TcOF5 (Pna21, orthorhombic) by HSE06 => theoretical band gap 3.74 eV
ordered Mg0.5Zn0.5O2H2 (P-3m1, trigonal) by HSE06 => theoretical band gap 5.00 eV
ZnIn2GeO6 (R3, rhombohedral) by r2SCAN => theoretical band gap 1.87 eV
calcium thiocyanate (C2/c, monoclinic) by HSE06 => theoretical band gap 4.63 eV
PbMoO4 (I41/amd) by HSE06 => theoretical band gap 3.84 eV
NaAlTe2 (I-42d, tetragonal) by DD-RSH-CAM with spin-orbit coupling => theoretical band gap 3.53 eV
NaCl-type tin antimonide by PBEsol => theoretical band gap 0.00 eV [measured: SnSb (phase not stated): band gap 0 eV (a metal, no gap)]
YRuP (Pnma) by BEEF-vdW => theoretical band gap 0.00 eV
Cs3Sn2I2Br5 (I4/mmm, tetragonal) by HSE06 => theoretical band gap 1.31 eV
ordered Rb0.5Na0.5TaO3 (Pmm2, orthorhombic) by HSE06 => theoretical band gap 3.73 eV
aluminum thiophosphate (P222, orthorhombic) by HSE06 => theoretical band gap 3.57 eV
K2Ti2Sn2O7 (P-3m1, trigonal) by HSE06 => theoretical band gap 3.13 eV
KAu(BrO3)4 (P1, triclinic) by DD-r²SCANH with spin-orbit coupling => theoretical band gap 5.38 eV
KSn2Se4 (Cm) by DD-RSH-CAM with spin-orbit coupling => theoretical band gap 2.53 eV
NaVWO6 (Ima2) by HSE06 => theoretical band gap 3.49 eV
HoCuS2 (P3m1, trigonal) by r²SCAN+rVV10 (remark: 4f levels left out) => theoretical band gap 1.55 eV
SbBO3 (Pc, monoclinic) by HSE06 => theoretical band gap 4.64 eV
RbMoB3O8 (P1, triclinic) by HSE06 => theoretical band gap 4.04 eV
boron nitride (P63/mmc, hexagonal) by HSE06 => theoretical band gap 5.55 eV [measured: band gap 6.4 eV (hexagonal, approximate)]
MnFe2IrSi2 (P-3m1) by PBE => theoretical band gap 0.00 eV
Zn2NBr (I-42d, tetragonal) by DD-r²SCANH with spin-orbit coupling => theoretical band gap 3.48 eV [measured: Zn2NBr (Pna21): band gap 3.28 eV]
rubidium ditungstate (P21/c, monoclinic) by HSE06 => theoretical band gap 3.93 eV
Sr2BiTaO6 (P21/c, monoclinic) by HSE06 => theoretical band gap 3.52 eV
Ca3Sn2Se5 (R-3m, rhombohedral) by r²SCAN+rVV10 => theoretical band gap 0.86 eV
Sr2ZnP2 (Pmmn, orthorhombic) by HSE06 => theoretical band gap 1.09 eV
PaCo2 (Fd-3m) by r2SCAN => theoretical band gap 0.00 eV
NaTi2N3 (Cmcm, orthorhombic) by HSE06 => theoretical band gap 0.82 eV
fergusonite yttrium niobate by HSE06 => theoretical band gap 5.28 eV [measured: band gap 4.1 eV (powder, absorption edge and luminescence excitation)]
NaPbP (P63mc, hexagonal) by HSE06 => theoretical band gap 0.68 eV
NbNiP2 (Pnma, orthorhombic) by r2SCAN => theoretical band gap 0.00 eV
Ti3AlN (P63/mmc, hexagonal) by PBE => theoretical band gap 0.00 eV
HgZnCr2O8 (Pm) by G0W0 with spin-orbit coupling => theoretical band gap 3.32 eV